Calculated properties

Q: What does r²SCAN+SOC give for Hf2MoPd (P4/mmm)?
A: The volume per atom is 18.0 Å³ per atom.

Q: What does DFT (PBEsol) give for HgTi2I2Br2 (C2/m)?
A: The volume per atom is 28.9 Å³ per atom.

Task: estimate the DFT (LDA) result for Na3HF2 (Immm) (+1.6% [001] uniaxial strain).
Answer: volume per atom 12.0 Å³ per atom

Task: estimate the DFT (r2SCAN) result for Zn2PdMo (P4/mmm).
Answer: volume per atom 14.3 Å³ per atom

Task: estimate the DFT (PBEsol) result for K2AgIrH6 (P-3m1).
Answer: volume per atom 14.8 Å³ per atom

Q: What does DFT (LDA) give for Bi3O4Cl (P4/mmm)?
A: The volume per atom is 16.6 Å³ per atom.
As measured, Bi3O4Cl (C2/c) has a volume of 18.66 Å³/atom (293 K, diffraction).

Task: estimate the DFT (r2SCAN) result for Al5BN6 (P31m).
Answer: volume per atom 9.6 Å³ per atom

Q: What does SG4 give for Pd2PtSn4 (C2/m)?
A: The volume per atom is 20.2 Å³ per atom.

Task: estimate the DFT (r2SCAN) result for ZrHf3C2N2 (P4/mmm).
Answer: volume per atom 12.2 Å³ per atom

Task: estimate the r²SCAN+SOC result for TaScB4 (Immm).
Answer: volume per atom 9.4 Å³ per atom

Task: estimate the DFT (r2SCAN) result for BaRbAs (P63/mmc).
Answer: volume per atom 34.8 Å³ per atom

Q: What does MACE-MPA-0+D3(BJ) (machine-learned potential) give for AlClBr2 (P1)?
A: The volume per atom is 25.8 Å³ per atom.

Task: estimate the DFT (LDA) result for BaCaNi (P21/m).
Answer: volume per atom 31.0 Å³ per atom

Q: What does PET-OMat-S (machine-learned potential) give for HfZnSb (P4/nmm)?
A: The volume per atom is 21.5 Å³ per atom.

Q: What does PET-OMat-S (machine-learned potential) give for Al2InBP4 (R3m) (pressurized to 4 GPa)?
A: The volume per atom is 18.9 Å³ per atom.

Q: What does r²SCAN+D3(BJ) give for MgSrS2O8 (R-3)?
A: The volume per atom is 11.5 Å³ per atom.